First-principles data

## ordered SnS0.25Se0.5Te0.25 in Pmmm, No. 47
LDA results
volume: 26.1 Å³ per atom

## Cl1 F1 Pb1 in P6_3/mmc, No. 194
PBE results
energy of formation: -1.74 eV per atom
measured: Cl1 F1 Pb1 (P4/nmm): formation enthalpy -534.7 kJ/mol, or -1.847 eV/atom (298 K)

## ordered BiSbSe1.5Te1.5 in C2/m, No. 12, 2D sheet, 1 ML
PBE+D3(BJ) results
electron affinity: 4.53 eV

## HfTiVN3 in P3m1, neutral Hf vacancy, 24-atom cell
optB88-vdW results
density of states within about 0.4 eV of the Fermi level: 0.410 states/eV per atom

## wurtzite CdS, Al_Cd, substituted fraction x = 1/18
r²SCAN results
remark: doubtful
substitution energy: 0.06 eV

## ordered In0.5Al1.5BN3 in P1, No. 1
PET-OMat-S (machine-learned potential) results
shear modulus (Hill average): 97.42 GPa
Young's modulus (Hill average): 245.4 GPa
highest zone-centre vibration of the computed cell: 1254 cm⁻¹
Poisson's ratio (Hill average): 0.259
longitudinal speed of sound in a polycrystal: 8.578 km/s
transverse speed of sound in a polycrystal: 4.889 km/s

## RbNaH2O2 in Pm, neutral O vacancy (5-fold site), under +1% of biaxial strain in the (001) plane (on the ordered crystal's own axes), 36-atom cell
LDA results
calculated widest gap near the Fermi level: 2.619 eV
calculated gap between filled and empty levels: 2.619 eV

## MoSSe in C2/m, sheet, 2 layers
HSE06@PBE results
electron affinity: 3.71 eV

## K4IrO4 in I4/m, neutral Ir interstitial, 36-atom cell, from the pure elements
r²SCAN+D3(BJ) results
remark: doubtful: it includes the strain energy of another functional's geometry
defect formation energy: 2.61 eV

## MgCdZnTe3 in Imm2
PET-MAD-S 1.6 (machine-learned potential) results
highest zone-centre vibration of the computed cell: 278.2 cm⁻¹

## Al1 Sb1, (110)-oriented slab, thickness: approx. 9 Å
PBEsol+D3 results
electron affinity: 4.26 eV

## ordered Zr0.25Ti0.75N in Cmmm, No. 65, P_N (next to 5 Ti and 1 Zr), substituted fraction x = 1/16
PBE results
substitution energy: 3.12 eV

## Ge1 Ni3 Pt1 Si3 in Pm, No. 6
PBEsol results
energy of formation: -0.56 eV per atom

## fcc Fe in Fm-3m, No. 225
PBE results
density of states within about 0.4 eV of the Fermi level: 1.582 states/eV per atom
spin polarisation near the Fermi level: 14.25 %
largest spin moment on one atom: 1.043 μB
Drude plasma energy (mean over directions): 7.645 eV
resistivity times mean free path, ρλ (mean over directions): 3.669 10⁻¹⁶ Ω m²
measured: ordered moment 0.7 μB (γ (fcc), for Fe, approximate, metastable γ-Fe at low temperature); Fe (Im-3m): plasma energy 4.09 eV (Drude fit by eye to infrared optical constants)

## ordered AlP0.5Sb0.5(11-20) in R3m, No. 160, 10.3 Å thick film
PBEsol results
mean distance to the nearest neighbour: 2.427 Å
distance between the film's outermost nuclei: 9.215 Å
shortest distance between two atoms: 2.325 Å

## BiSbSTe2 in R3m, sheet, 1 layer
HSE06 results
remark: doubtful
electron affinity: 4.80 eV

## As1 Ga1 P1 Tl1(11-20) in R3m, No. 160, 4.1 Å thick film
PBE+D3(BJ) results
remark: doubtful: it includes the strain energy of another functional's geometry
surface energy: 0.57 J/m²

## half-Heusler TaFeSb(110), 10.4 Å thick film
PBEsol results
surface energy: 2.33 J/m²

## ordered Hf0.25Zr0.5Ti0.25O2 in I-4, No. 82, V_O^0 (3-fold site), relative to the pure elements, supercell of 24 atoms
PBEsol results
defect formation energy: 5.92 eV

## Ag1 Al4 Co2 Ru1 in R-3m, No. 166
PBEsol results
lattice constant a: 4.172 Å
lattice constant c: 20.54 Å

## FeCo3 in P-6m2, (11-20) surface, 3.7 Å film
EAM (force field) results
surface energy: 2.18 J/m²

## In1 Sb3 Te6, V_Te^0 (site 1 of 6) in a sheet, supercell size: 20 atoms
PBEsol results
remark: doubtful
work function: 4.62 eV

## LiCd in Fd-3m
SCAN results
calculated band gap: 0.00 eV

## Co2 Pd1 Pt1 Si4 in Pm, No. 6, Pt_Co^0 (next to 2 Co, 2 Pd and 6 Si), relative to the pure elements, supercell of 32 atoms
MACE-MPA-0 (machine-learned potential) results
defect formation energy: -0.21 eV

## Ga1 Nb1 O4(010) in Cmmm, No. 65, 10.0 Å thick film
PBE results
ionization potential: 7.33 eV

## rhombohedral AgSbTe2, Ag_Sb^0, supercell size: 28 atoms
PBEsol results
density of states within about 0.4 eV of the Fermi level: 0.329 states/eV per atom

## Al1 In1 O3 in C2/m, No. 12
PBE results
mean distance from In to its 4 nearest neighbours: 2.171 Å
mean distance from Al to its 4 nearest neighbours: 1.802 Å

## Hf3 N8 Si3 in R3, No. 146, C_N (next to 3 Si), with 6.25% carbon
HSE06 results
calculated gap between filled and empty levels: 2.347 eV
net spin moment of the cell: 1 μB
largest spin moment on one atom: 0.394 μB

## tetragonal BaTiO3
PBE0 results
calculated band gap: 3.94 eV
measured: band gap 3.3 eV (tetragonal)

## Al1 As1 Ga2 Sb2(11-20) in P3m1, No. 156, 8.5 Å thick film
LDA results
calculated smallest direct gap: 0.886 eV

## ordered Sn0.5Ge0.5Te0.75Se0.25, 2D sheet
r²SCAN+rVV10 results
energy of mixing from SnGeSe2 and SnGeTe2 as such sheets: 20.38 meV/atom

## Te2 W1, Nb_W in a sheet, with 25% niobium
PBEsol results
height between the outermost atoms: 4.223 Å
mean distance from the doped site to its 8 nearest neighbours: 2.816 Å
change in area per atom: -0.448 %